How well do first-principles methods describe Na3CdSbSe4 (P21/c)?

Volume
- calculated, r2SCAN+rVV10: 25.63 Å³/atom
- measured: 26.24 Å³/atom (293 K, diffraction)